First-principles data

crystal; symmetry; system; theory; remark; result; measured
Al5B2P7; R3m; -; HSE; -; calculated direct band gap 2.051 eV; -
Ga7BP8; Pm; -; r²SCAN; -; conduction-band effective mass 0.27 m₀; -
scandium orthoaluminate; C2/m; -2.25% axial strain in the [100] direction; PET-OMat-S+D3(BJ) (machine-learned potential); -; volume 11.2 A^3/atom; unstrained ScAlO3 (Pnma): volume 9.30 Å³/atom (diffraction)
MgZn2O3; P3m1; ε_biax = -3% in the (10-10) plane; rigid-ion Morse (force field); -; volume 11.5 A^3/atom; -
ScMg2TaO6; Fm-3m; -; DFT-LDA; -; formation energy from the elements -2.82 eV per atom; -
Y4Al4Ge3Si; Amm2; ε_biax = +1% in the (001) plane; PET-MAD-S 1.6 (machine-learned potential); -; volume 20.4 A^3/atom; -
Ta2VAl9; Fmmm; -; GGA-PBE; -; formation energy from the elements -0.30 eV per atom; -
La2TaNbO8; C2; ε_biax = -1.5% in the (100) plane; r²SCAN; -; "E(ε) − E(0) 4.092 meV atom⁻¹; mean biaxial stress (tension positive) -3.051 GPa"; -
GaP; P-6m2; -; GFN1-xTB (tight binding); -; "shear modulus (VRH average) 21.17 GPa; Hill Young's modulus E_H 57.97 GPa; energy relative to zinc blende 498.8 meV atom⁻¹; VRH Poisson's ratio 0.369"; GaP (F-43m): shear modulus 56.5 GPa, Young's modulus 140 GPa, Poisson's ratio 0.305 (298 K)
CdZn2O3; P63mc; +2.4% axial strain in the [0001] direction; r²SCAN; without LO-TO splitting; maximum zone-center phonon frequency (no LO-TO splitting) 579 cm^-1; -
BaSrRu2O6; P4/mmm; -; r²SCAN+rVV10; -; net magnetic moment μ 0.42 Bohr magnetons per atom; -
aluminium monoselenide; -; nanosheet; r²SCAN; -; formation energy from the elements -0.83 eV per atom; -
GeTiO3; Pm-3m; at 3 GPa; GGA-PBE; -; bulk modulus B_0 193 GPa; -
stannite-type copper cadmium tin selenide; -; -; PBE+D3(BJ); -; volume 24.7 A^3/atom; volume 24.26 Å³/atom (diffraction)
ordered Ge0.625Si0.375; P3m1; ε_biax = +0.5% in the (0001) plane; HSE06@PBE; -; calculated direct band gap 0.860 eV; -
Ga3B3N5P; P3m1; -; PBE+D3; doubtful; density of states N(E) averaged over approximately E_F ± 0.4 eV 0.121 states/eV per atom; -
ZrRuN2; R-3m; +2% biaxial strain in (0001), no Poisson relaxation; PET-OMAD-S+D3(BJ) (machine-learned potential); without LO-TO splitting; maximum zone-center phonon frequency (no LO-TO splitting) 581 cm^-1; -
TlGaSeTe; C2; -; PBE0@PBE; -; calculated direct band gap 1.613 eV; -
SnSi4C5; P3m1; +3% uniaxial strain along [1-100], other dimensions held; GFN1-xTB (tight binding); -; calculated direct band gap 2.416 eV; -
Sn2ZrTiO6; Pmm2; -1.5% axial strain in the [010] direction; r²SCAN; doubtful; conduction-band effective mass 1.50 m₀; -
Nb3MoN4; Pmm2; -; WC; -; density of states N(E) averaged over approximately E_F ± 0.2 eV 0.279 states/eV per atom; -
8H-zinc(II) sulfide; -; +1.5% axial strain in the [0001] direction; Stillinger-Weber (force field); -; "E(ε) − E(0) 0.889 meV atom⁻¹; uniaxial stress (tension positive) 0.942 GPa"; -
ordered Ge0.875Sn0.125; P3m1; ε_biax = +3% in the (0001) plane; LDA (VWN); -; calculated E_gap 0.00 eV; Ge0.875Sn0.125 (alloy, Fd-3m): band gap 0.49 eV (film, 4 K, photoluminescence peak)
1T-HfSe2; P-3m1; +1.5% biaxial strain in the (0001) plane, other dimensions held; WC; -; calculated E_gap 0.27 eV; unstrained HfSe2 (P-3m1): band gap 1.1 eV